Simulation summary

crystal & symmetry & case & functional & remark & volume [Å³/atom] & measured \\
\hline
La$_{2}$MoO$_{6}$ & No. 121 & under 6 GPa & DFT (r2SCAN) & - & 16 & La2MoO6 (I-42m) at ambient pressure: volume = 14.85 Å³/atom (diffraction) \\
InAl$_{2}$GaSb$_{3}$As & No. 6 & - & SevenNet-l3i5 (machine-learned potential) & - & 30 & - \\
ScTa$_{6}$Nb$_{2}$ & No. 164 & - & DFT (r2SCAN) & - & 19 & - \\
Ta$_{2}$MoPd$_{9}$ & No. 123 & ε$_{biax}$ = +2.4% in the (001) plane & DFT (PBEsol) & - & 15 & - \\
K$_{3}$CeP$_{2}$S$_{8}$ & No. 14 & - & MACE-MPA-0 (machine-learned potential) & - & 28 & volume = 26.32 Å³/atom (diffraction) \\
NbOF2 & P4/mmm & - & DFT-LDA & - & 16 & - \\
ordered Cd$_{0.4}$Hg$_{0.6}$S & No. 160 & +1.2% uniaxial deformation along [1$\bar{1}$00] & PET-MAD-S 1.6 (machine-learned potential) & - & 26 & - \\
CaLa$_{2}$Zn$_{6}$ & No. 191 & -1.5% uniaxial deformation along [0001] & PET-OMat-S (machine-learned potential) & - & 23 & - \\
TaNbCN & No. 166 & +3.6% uniaxial deformation along [0001] & PET-OMat-S (machine-learned potential) & - & 11 & - \\
tantalum diboride (TaB$_{2}$) & No. 166 & - & DFT (PBEsol) & - & 10 & TaB2 (P6/mmm): volume = 8.93 Å³/atom (diffraction) \\
Ag$_{4}$Pt & No. 166 & - & DFT (PBEsol) & - & 16 & - \\
Cs2GeClBr3 & Immm & - & rSCAN & - & 37 & - \\
strontium aluminum niobate (Sr$_{2}$AlNbO$_{6}$) & No. 225 & +3.6% uniaxial deformation along [111] & PET-OMAD-S (machine-learned potential) & - & 12 & - \\
Cd3Hg2Se4Te & Imm2 & - & r2SCAN+D3(BJ)-ATM+SOC & - & 30 & - \\
TaCo & Pm-3m & -3% biaxial strain in the (001) plane & EAM (force field) & not the ground state & 14 & - \\
Nb2GeAs3 & P-4m2 & - & PET-MAD-S 1.6 (machine-learned potential) & - & 17 & - \\
In7GaSb5As3 & P3m1 & at 8 GPa & GAM & - & 30 & - \\
C2H6N10O2 & P-1 & at 1.5 GPa & rVV10 & - & 8 & C2H6N10O2 (P-1) at ambient pressure: volume = 8.73 Å³/atom (153 K, diffraction) \\
Be$_{6}$CdHgSe$_{8}$ & No. 216 & - & hybrid DFT (HSE06) & - & 20 & - \\
C$_{4}$H$_{8}$I$_{4}$Sn & No. 114 & under 3 GPa & optPBE-vdW & - & 16 & C4H8I4Sn (P-421c) at ambient pressure: volume = 19.25 Å³/atom (298 K, diffraction) \\
VFe$_{2}$ & No. 139 & - & OFR2 & doubtful & 12 & - \\
WGa$_{2}$OF$_{5}$ & No. 107 & - & DFT (r2SCAN) & - & 17 & - \\
tetragonal indium monotelluride & No. 140 & ε$_{biax}$ = -1.6% in the (100) plane & DFT (PBEsol) & - & 30 & unstrained InTe (Fm-3m): volume = 29.22 Å³/atom (diffraction) \\
TaTiCo$_{6}$ & No. 25 & ε$_{biax}$ = +2% in the (001) plane & EAM (force field) & - & 13 & - \\